Task: estimate the MACE-MPA-0 (machine-learned potential) result for the titanium tantalum nitride TiTaN2 [P-3m1].
Answer: bulk modulus 317 GPa

Q: What does DFT-PBEsol give for CaCN2 [R-3m] (at a pressure of 8 GPa)?
A: The electron effective mass is 0.73 electron masses.

As measured, CdS (F-43m) at ambient pressure has a volume of 24.81 Å³/atom (diffraction).
Task: estimate the DFT-PBEsol result for zinc-blende CdS [F-43m] (at a pressure of 8 GPa).
Answer: volume 22.3 Å³ per atom

Q: What does LAK give for AlCu intermetallic [P4/nmm]?
A: The density of states within about 0.2 eV of the Fermi level is 0.214 states/eV per atom and the mean Fermi velocity is 9.999 10⁵ m/s.